Simulation summary

r2SCAN+rVV10 run on 3R-MoSe2 (R3m) finished: electron DOS mass m_de = 2.2 m0, conduction-band effective DOS at 300 K = 8.1e+19 cm⁻³, energy distance from the lowest conduction band to the next = 0.76 eV, hole effective mass m_h* = 0.93 m0, hole density-of-states effective mass = 0.93 m0, N_V (300 K) = 2.3e+19 cm⁻³ [lab value: MoSe2 (P63/mmc): hole mass = 0.6 m_e (monolayer, 80 K, micro-ARPES)]
r²SCAN run on SrMn3As3 (P63/m) finished: volume per atom = 21 A^3/atom
r²SCAN run on Cu7Ag intermetallic (P-1, triclinic) finished: Im ε_inter at ħω = 3 eV = 6.4, Im ε_inter at ħω = 5 eV = 6.4
r2SCAN+rVV10 run on C14H12CdN8S2 (P-1) finished: elastic constant C11 = 38.1 GPa, elastic constant C12 = 12.7 GPa, elastic constant C13 = 17.2 GPa, elastic constant C22 = 24.5 GPa, elastic constant C23 = 14.2 GPa, elastic constant C33 = 20.5 GPa